The (11-20) surface of N2 W1 Zn1 (P63/mmc, #194) (thickness t = 4.3 Å) was studied in mBEEF (remark: doubtful: it includes the strain energy of another functional's geometry), where its E_surf equals 2.37 J/m^2.

Within BLYP, Au1 Ge1 La2 (P4/mmm, #123) is found to have a density of states N(E) averaged over approximately EF ± 0.4 eV of 0.888 states/eV per atom.

Cd_In in In2 Pd9 Sb1 (P4/mmm, #123) (1-in-8 replacement) was studied in r2SCAN+SOC (remark: doubtful: it includes the strain energy of another functional's geometry), where its substitutional energy equals 0.81 eV.

The (10-11) surface of Ge1 Sn1 (P63/mmc, #194) (slab thickness 10.9 Å, H-passivated) was studied in HSE06, where its calculated smallest direct gap equals 1.119 eV.

Al_W (site 1 of 2) in Mo1 Nb1 Te8 W2 (P3m1, #156) (1-in-6 replacement) was studied in r2SCAN+rVV10, where its density of states N(E) averaged over approximately EF ± 0.4 eV equals 0.482 states/eV per atom.

Ir substituting for Ga (site 2 of 2) in gamma-GaSe (R3m) (1 in 14) was studied in LDA, where its calculated energy separation between the highest filled and lowest empty states equals 0.062 eV.

Ba2 Bi2 Sr1 (P-3m1, #164) was studied in r2SCAN, where its bulk modulus B equals 26 GPa.

Within r2SCAN, Bi substituting for Sn in Rb2Sn2O3 (R-3m) (12.5% Bi) (remark: doubtful: the moment doesn't fit the electron count, so bands are partly filled on this k-mesh) is found to have a total magnetization of the cell of 0.856 Bohr magnetons and a maximum atom-resolved spin moment of 0.166 Bohr magnetons.

Within PBEsol, neutral V_Ta (12-fold site) in Sb4 Ta5 (I4/m, #87) (calculated in a cell of 27 atoms) is found to have a density of states N(E) averaged over approximately EF ± 0.4 eV of 0.456 states/eV per atom.

Zr_Nb in Heusler NbRu2Al (1-in-8 replacement) was studied in r2SCAN+rVV10, where its density of states N(E) averaged over approximately EF ± 0.4 eV equals 0.249 states/eV per atom.

Within PBEsol, Ga1 In1 S3 (Cc, #9) is found to have a ΔEf of -0.61 eV per atom.

Mo substituting for Mg (11-fold site) in Mg9Si5 (P63/m) (1 in 18) was studied in MS-PBEl (remark: doubtful: it includes the strain energy of another functional's geometry), where its substitutional energy equals 1.82 eV.

Within SOGGA, Ge1 Pb4 Se5 (I4, #79) is found to have a calculated bandgap energy of 0.58 eV. In experiments on Ge1 Pb4 Se5 (alloy, Fm-3m), the band gap is 0.35 eV (300 K).

The (100) surface of S1 Sc1 Zr1 (P4/nmm, #129) (thickness t = 7.2 Å) was studied in HSE06 (remark: doubtful: it includes the strain energy of another functional's geometry), where its E_surf equals 1.46 J/m^2.

Within HSE06, Al2 Pd8 Sb1 (C2/m, #12) is found to have a density of states N(E) averaged over approximately EF ± 0.4 eV of 0.310 states/eV per atom.

Neutral V_In (12-fold site) in In5 Rh2 (C2/m, #12) (calculated in a cell of 28 atoms) was studied in r2SCAN, where its average nearest-neighbor outward relaxation at the defect site equals -0.101 Å and its maximum change in position of a host atom equals 0.659 Å.